r2SCAN+U run on strontium lanthanum titanium oxide (SrLa3Ti4O12) [P1] finished: mean Bader charge (Sr) = 1.61 e, mean Bader charge (La) = 2.13 e, mean Bader charge (Ti) = 2.12 e, mean Bader charge (O) = -1.37 e
DFT-r2SCAN run on TaFeB [P-62m] finished: states at Fermi level with spin-orbit coupling = 0.39 per eV per atom, cohesive energy with spin-orbit coupling = 6.67 eV/atom
r2SCAN+rVV10 run on C16H12Cl3FeN2O2 [P-1] finished: nearest neighbours (Fe–Cl) = 2.32 Å
DFT-r2SCAN run on Zr3Rh5 intermetallic [Cmcm] finished: plasma frequency = 2.74 eV, rms Fermi velocity = 3.66 ×10⁵ m/s, resistivity times mean free path = 25.7 ×10⁻¹⁶ Ω m², lowest plasma frequency = 2.62 eV, highest plasma frequency = 2.91 eV, resistivity times mean free path along best axis = 22.3 ×10⁻¹⁶ Ω m²
GW (G0W0 from r2SCAN) run on silver cadmium gallium selenide (AgCd2GaSe4) [I-42m] finished: theoretical band gap = 1.56 eV; vs observed: AgCd2GaSe4 (Pmn21): band gap 1.7 eV (293 K, optical absorption edge)
r2SCAN+U shifted to the HSE06 gap run on perovskite SmTiO3 finished: refractive index at 589 nm (along a) = 2.53, refractive index at 589 nm (along b) = 2.33, refractive index at 589 nm (along c) = 2.52
DFT-r2SCAN run on Ba2Sr3Ca2 [C2/m] finished: shear modulus = 7.3 GPa, Young's modulus = 18.2 GPa, Poisson ratio = 0.25, density = 2.66 g/cm³, hydrostatic bulk modulus = 11.9 GPa, universal anisotropy index = 2.8
DFT-r2SCAN run on VPd6Cu intermetallic [P4/mmm] finished: formation energy = -0.19 eV per atom
DFT-r2SCAN run on NbRu5 intermetallic [Cmmm] finished: formation energy = -0.05 eV per atom
DFT-r2SCAN run on gold vanadium sulfide (AuV2S4) [Imm2] finished: electron density of states mass = 8.8 m_e, effective density of conduction states at 300 K = 6.5e+20 per cm³, distance to the next conduction band of its spin = 0.00 eV, hole mass = 4.1 m_e, hole density of states mass = 4.8 m_e, effective density of valence states at 300 K = 2.7e+20 per cm³
DFT-r2SCAN run on SrIrSi3 [I4mm] finished: absorption of a small sphere in water (400 to 700 nm) = 19 μm²/μm³, absorption of a small sphere in water (700 to 1350 nm) = 4.7 μm²/μm³
DFT-r2SCAN run on BaPd2Zn2 intermetallic [Fddd] finished: permittivity at 633 nm (ε1) = -4.1, permittivity at 633 nm (ε2) = 14
r2SCAN+U run on Zn3Fe8GaO16 [Pm] finished: elastic constant (C46) = -2.6 GPa
DFT-r2SCAN run on HfZr3Fe8 [R3m] finished: theoretical band gap = 0.00 eV
DFT-r2SCAN run on cubic GeV4S8 finished: electron density of states mass = 0.84 m_e, effective density of conduction states at 300 K = 1.9e+19 per cm³, distance to the next conduction band of its spin = 0.52 eV, hole mass = 4.1 m_e, hole density of states mass = 6.2 m_e, effective density of valence states at 300 K = 3.9e+20 per cm³
DFT-r2SCAN run on Nb2WZn [P4/mmm] finished: volume = 16.5 Å³ per atom
r2SCAN+rVV10 run on copper niobium vanadium telluride (Cu6NbVTe8) [P-42m] finished: quadrupole coupling size (V) = 0.076 MHz, highest NQR line (V) = 0.016 MHz
DFT-r2SCAN run on Sc3CoNi8 intermetallic [R3m] finished: nearest neighbours (Ni–Ni) = 2.36 Å, nearest neighbours (Sc–Ni) = 2.67 Å, nearest neighbours (Co–Ni) = 2.73 Å
r2SCAN+U+rVV10 run on NH4Fe(HPO3)2 [P6_3mc] finished: magnetic moment = 0.00 μB per atom
r2SCAN + SOC run on BaGeF6 [R-3m] finished: valence spin splitting = 0.00 meV, valence spin splitting coefficient α = 0.00 eV Å, conduction spin splitting = 0.00 meV, conduction spin splitting coefficient α = 0.00 eV Å
DFT-r2SCAN run on holmium nickel arsenide (Ho2Ni12As7) [P-6] finished: resistivity times mean free path along worst axis = 51.2 ×10⁻¹⁶ Ω m²
r2SCAN+rVV10 run on gallium rhodium selenide (GaRhSe3) [P2_1/m] finished: nearest neighbours (Ga–Se) = 2.35 Å, nearest neighbours (Rh–Se) = 2.46 Å
r2SCAN+rVV10 run on C14H13CuN3OS [P-1] finished: electrons per atom (filled shells, C 2p) = 2.7, band centre from the valence band top (filled shells, C 2p) = -5.40 eV, electrons per atom (filled shells, O 2p) = 4.7, band centre from the valence band top (filled shells, O 2p) = -4.29 eV, electrons per atom (filled shells, S 3p) = 4.3, band centre from the valence band top (filled shells, S 3p) = -2.45 eV
DFT-r2SCAN run on potassium niobium oxide (KNb4O6) [P4/mmm] finished: interband ε2 (0.5 eV) = 4.2, interband ε2 (0.75 eV) = 5.2, interband ε2 (1 eV) = 7.3, interband ε2 (1.25 eV) = 8.0, interband ε2 (1.5 eV) = 9.3, interband ε2 (2 eV) = 13